Simulation summary

* wolframite-type WMgO₄ in #13, (001) in-plane biaxial strain of +2%: r2SCANh calculated bandgap energy 4.69 eV [experiment: unstrained WMgO4 (wolframite, monoclinic, P2/c): band gap = 4.06 eV]
* TaW2MoP4 in P3m1: r²SCAN calculated bandgap energy 0.00 eV
* strontium vanadium oxide (SrV₂O₆) in #12, pressurized to 2 GPa: DD-r2SCANH calculated bandgap energy 4.54 eV
* Li2MgSnSe4 in I-4: HSE calculated bandgap energy 2.82 eV [experiment: Li2MgSnSe4 (orthorhombic diamond-like, Pmn21): band gap = 2.62 eV (powder, 300 K, UV-vis-NIR diffuse reflectance)]
* ordered GaP₀.₅As₀.₂₅Sb₀.₂₅ in #156: CAM-B3LYP calculated bandgap energy 2.81 eV
* silver copper scandium selenide (AgCuSc₂Se₄) in #121, -0.75% strain applied along the [001] axis: mBJ calculated bandgap energy 1.54 eV
* NaLiCdO2 in C2/m, +2.25% biaxial strain in the (001) plane, other dimensions held: GGA-PBEsol calculated bandgap energy 1.00 eV
* potassium silver oxide (K₃AgO₂) in #72: HSE calculated bandgap energy 3.07 eV